## SnPb3SSe2Te in Fmm2, #42
PET-OMat-S (machine-learned potential) results
volume per atom: 30.3 Å3/atom

## MgCdZn3O5 in R3m, #160
SevenNet-l3i5+D3(BJ) (machine-learned potential) results
elastic stiffness c44: 23.25 GPa

## KSrCO3F in P-6m2, #187, +1.5% uniaxial strain along [0001]
DFT (PBE) results
electron band mass: 0.61 m_0

## Co2Ni3Si10 in Immm, #71, +0.8% uniaxial strain along [010]
DFT (PBEsol) results
volume per atom: 12.7 Å3/atom

## IrO2, ultrathin sheet, +2% biaxial strain in its plane
MACE-MPA-0 (machine-learned potential) results
lowest optical phonon frequency at Γ (imaginary shown as negative): 372.3 1/cm

## Ti3TlC in Pm-3m, #221
optB88-vdW results
lowest optical phonon frequency at Γ (imaginary shown as negative): 139.2 1/cm

## WSnSe4 in P3m1, #156
rVV10 results
volume per atom: 24.5 Å3/atom

## CsBiF4 in R-3m, #166, at 6 GPa
r2SCAN meta-GGA results
lattice parameter a: 4.073 Å
unit-cell parameter c: 22.56 Å
ρ: 6.422 g/cm³
mean distance to the closest neighbouring atom: 2.377 Å
distance from cesium to the closest atom in its first coordination shell: 2.817 Å
maximum distance from Cs to its first-shell neighbors: 2.817 Å

## β-NiAl, -1% uniaxial strain along [111]
DFT (PBEsol) results
lowest optical phonon frequency at Γ (imaginary shown as negative): 301.1 1/cm

## CdZnS2 in R3m, -0.8% uniaxial strain along [0001]
r2SCAN meta-GGA results
volume per atom: 22.3 Å3/atom

## ZnPbPAs in P3m1, #156
PBE+D3 results
enthalpy of formation: 0.00 eV atom⁻¹

## CoNiO2 in R-3m, #166, -2.4% biaxial strain in the (0001) plane
rigid-ion Morse (force field) results
strain energy per atom: 13.01 meV atom⁻¹
average of the two in-plane principal stresses (tension taken as positive): -9.652 GPa

## Ru, +1.5% biaxial strain in the (0001) plane
WC results
near-Fermi-level density of states (DOS, window half-width ≈ 0.2 eV): 0.802 states/eV per atom
mean magnitude of the group velocity on the Fermi surface: 6.680 10⁵ m/s

## HfTi3Si3Ge in Pm, #6
PET-OMAD-S (machine-learned potential) results
polycrystalline shear modulus in the Voigt-Reuss-Hill approximation: 87.69 GPa
Hill-averaged Young's modulus: 217.9 GPa

## PbSiGe2 in P3m1, #156
WC results
remark: doubtful: it includes the strain energy of another functional's geometry
enthalpy of formation: 0.24 eV atom⁻¹

## CSiO4 in F-43m, #216
DFT (PBEsol) results
remark: without LO-TO splitting
highest optical phonon frequency at Γ: 1304 1/cm

## HfSiGe2 in P-4m2
DFT (PBE) results
enthalpy of formation: 0.38 eV atom⁻¹

## CsF, ultrathin sheet
DFT-LDA results
hole effective mass m_h* harmonically averaged over directions: 1.143 m_0

## ZrP2 in Pnma, #62
DFT (PBEsol) results
maximum distance from P to its first-shell neighbors: 2.788 Å

## GeSiN2 in P3m1, #156
HSE06 hybrid DFT results
calculated direct gap E_g,dir: 2.114 eV

## NaH4N3C3O4 in P-1
HSE06@PBE results
calculated electronic band gap: 6.23 eV
experiment: optical gap = 5.06 eV (powder, UV/Vis absorption edge)

## Mg2AsI in R3m, -3% biaxial strain in the (0001) plane
DFT (PBEsol) results
strain energy per atom: 15.64 meV atom⁻¹
average of the two in-plane principal stresses (tension taken as positive): -2.783 GPa

## InGa3P4 in R3m, #160, -2.4% uniaxial strain along [1-100]
DFT (PBE) results
calculated direct gap E_g,dir: 0.805 eV

## graphite (C) in P63/mmc, #194, -0.5% biaxial strain in the (0001) plane
optB88-vdW results
lowest optical phonon frequency at Γ (imaginary shown as negative): 49.80 1/cm